ReSb5O12(SO4)4 [P-1]; r2SCAN; volume: 12.5 Å³/atom
Ta4Nb3WSi16 [No. 16]; r2SCAN; volume: 14.5 Å³/atom
Y7NbSn16 [P-1]; r2SCAN; volume: 25.6 Å³/atom
Ba4Ti3O10 [No. 42]; r2SCAN; volume: 14.0 Å³/atom
CaPbO2 [C2/c]; r2SCAN; volume: 16.1 Å³/atom
SnSi23 [No. 156]; r2SCAN; volume: 20.7 Å³/atom
Cd4Al6O13 [Iba2]; r2SCAN; volume: 10.6 Å³/atom
NiNb3F18 [No. 148]; r2SCAN+rVV10; volume: 13.0 Å³/atom
Sr3YAlNb4SiO14 [No. 4]; r2SCAN; volume: 13.2 Å³/atom
Ta2Te2O11 [No. 15]; HSE06; volume: 11.8 Å³/atom
ZnBePN3 [No. 9]; r2SCAN+rVV10; volume: 9.0 Å³/atom
Hg2CdTe3 [No. 9]; r2SCAN+rVV10; volume: 34.7 Å³/atom
Cu2VBr5 [Cm]; r2SCAN; volume: 25.2 Å³/atom
cubic perovskite SrMnO3; HSE06; volume: 10.8 Å³/atom; vs experimental value: SrMnO3 (P63/mmc): volume 11.64 Å³/atom (diffraction)
Bi2ZnTiMoO9 [No. 5]; r2SCAN+rVV10; volume: 12.8 Å³/atom
Li23N8H [No. 31]; HSE06; volume: 8.4 Å³/atom
TaNbO2NF3 [No. 62]; r2SCAN+rVV10; volume: 15.3 Å³/atom
Eu2NiN [No. 63]; r2SCAN; volume: 19.1 Å³/atom
Ga2Ge2AsTe [No. 160]; r2SCAN+rVV10; volume: 25.1 Å³/atom
Na5Au3Hf4O12 [P-62m]; r2SCAN; volume: 13.5 Å³/atom
Fe6GaSb3 [No. 160]; r2SCAN; volume: 16.1 Å³/atom
Ag15Be8AuGe8O32 [No. 82]; HSE06; volume: 11.9 Å³/atom
Ni9Zn2Ga7 [Cmmm]; r2SCAN; volume: 11.9 Å³/atom
ZnZrSn5O13 [No. 12]; HSE06; volume: 12.6 Å³/atom